First-principles data

A15 Ti3Ir (No. 223)
functional: revTPSS
Ti spin moment: 0.00 μ_B

wurtzite GaN (P63mc), on the r2SCAN structure
functional: HISS
calculated bandgap: 4.0 eV
experiment: band gap = 3.45 eV (298 K, direct)

monoclinic zirconium oxide (No. 14)
functional: PBE+D3
length of lattice vector a: 5.148 Å
unit-cell edge length b: 5.233 Å
unit-cell parameter c: 5.322 Å
unit-cell angle β: 99.45 °
experiment: a = 5.145, b = 5.208 Å (monoclinic (baddeleyite), on the paper's own axes)

Li2In2SiSe6 (Cc)
functional: PBE
mean atomic volume: 27 Å³ per atom
experiment: volume = 25.07 Å³/atom (296 K, diffraction)

BaAl4Se7 (Pc)
functional: BEEF-vdW
mean atomic volume: 28 Å³ per atom
experiment: volume = 25.32 Å³/atom (93 K, diffraction)

BiTeI (P3m1)
functional: B3LYP
remark: it relaxed far from the starting structure
static dielectric constant: 22

rutile magnesium fluoride (No. 136)
functional: BEEF-vdW
remark: without LO-TO splitting
highest Γ-point phonon frequency: 487 cm-1
experiment: highest zone-centre phonon = 515 cm⁻¹ (polarized Raman scattering at room temperature)

CdI2-type manganese diiodide
functional: HSE06
calculated direct gap E_g^dir: 3.78 eV
experiment: MnI2 (P-3m1): band gap = 4.4 eV (film, 1 layer, scanning tunnelling microscopy and spectroscopy)

tetragonal potassium hydrogen fluoride
functional: revTPSS
calculated direct gap E_g^dir: 7.42 eV

CsCl-type YAg
functional: PET-MAD (a learned potential that was trained on r2SCAN), at its own relaxed structure and not DFT's
formation energy: -0.3 eV atom⁻¹
experiment: formation enthalpy = -53.6 kJ/mol, or -0.278 eV/atom

Ta5Ge3 (No. 140)
functional: r2SCAN+rVV10, corrected for spin-orbit coupling
formation energy: -0.5 eV atom⁻¹

gallium(III) phosphide (GaP)
functional: r2SCANh
Θ_D: 459 K
experiment: Debye temperature = 435 K

Pb2Nb2O3(SeO3)4 (No. 15)
functional: revTPSS
length of lattice vector a: 26.798 Å
unit-cell edge length b: 7.121 Å
unit-cell parameter c: 7.726 Å
unit-cell angle β: 94.24 °

chalcopyrite zinc silicon phosphide
functional: BLYP
ε_inf: 10.5
experiment: electronic permittivity = 9.26 (in the basal plane, 300 K, infrared reflectivity)

BaTm2ZnO5 (No. 62)
functional: HSE06
remark: of the electrons alone, at long wavelengths
refractive index n: 1.99
birefringence δ: 0.0124

Rb3Ti3O(PO4)3(P2O7) (Pca21)
functional: r2SCANh
length of lattice vector a: 18.314 Å
unit-cell edge length b: 6.299 Å
unit-cell parameter c: 14.806 Å
experiment: a = 18.297, b = 6.304, c = 14.794 Å (orthorhombic, single crystal, 296.15 K, single-crystal XRD, on the paper's own axes)

C40 niobium disilicide (No. 180)
functional: BEEF-vdW
length of lattice vector a: 4.803 Å
unit-cell parameter c: 6.606 Å
experiment: a = 4.797 Å (hexagonal)

Ba3Bi2TeO9 (No. 165)
functional: rVV10
formation energy: -2.1 eV atom⁻¹

geikielite (magnesium metatitanate)
functional: vdW-DF-cx
single-crystal elastic constant C33: 263 GPa
single-crystal elastic constant C44: 80.5 GPa
single-crystal elastic constant C66: 93.4 GPa

γ-tin(IV) nitride
functional: AM05
modulus of elasticity in shear (isotropic): 99.4 GPa
isotropic Young's modulus: 251 GPa
orientation-averaged Poisson's ratio: 0.262
single-crystal elastic constant C11: 264 GPa
single-crystal elastic constant C12: 132 GPa
single-crystal elastic constant C13: 132 GPa
experiment: shear modulus = 64 GPa (γ, spinel, nanoindentation)

zircon-type yttrium chromate(V)
functional: r2SCAN
cohesion energy: 6.00 eV atom⁻¹

Ti2CS (No. 194)
functional: B3LYP
mean atomic volume: 13 Å³ per atom
experiment: volume = 12.49 Å³/atom (diffraction)

mercuric telluride (HgTe) (No. 216)
functional: vdW-DF2
calculated bandgap: 0.0 eV
experiment: band gap = 0.0 eV (300 K)

monoclinic cerium orthophosphate
functional: vdW-DF-cx
mean atomic volume: 12 Å³ per atom
experiment: volume = 12.37 Å³/atom (diffraction)